Computed values

Formula & Space group & Case & measured & Method & Result \\
\hline
Sb2Te3 (antimony telluride) & No. 166 & nanosheet, 3 layers & - & r²SCAN+rVV10 & EA 4.29 eV \\
CdI2-type tin diselenide & - & nanosheet, 1 layer & bulk SnSe2 (1T layered hexagonal (trigonal), P-3m1): band gap 1.21 eV (77.6 K, scanning tunneling spectroscopy) & HSE03 & calculated E_gap 1.23 eV \\
SnSiO4 & No. 65 & (010) facet, 13.0 Å film & - & PBE & mean NN distance 1.864 angstrom; separation of the film's two opposite outermost atomic planes 12.24 angstrom; shortest nearest-neighbor distance 1.760 angstrom \\
CsCl-type RbBr & Pm-3m & (110) surface, 17.3 Å film & - & PET-OMAD-S (machine-learned potential) & surface energy σ 0.16 J m-2 \\